W3CoB3 (Cmcm): calculated and measured properties

### Volume
| source | value | notes |
|---|---|---|
| PBE | 10.38 Å³/atom | calculated |
| revTPSS | 10.11 Å³/atom | calculated |
| r²SCAN | 10.21 Å³/atom | calculated |
| measured | 10.24 Å³/atom | diffraction |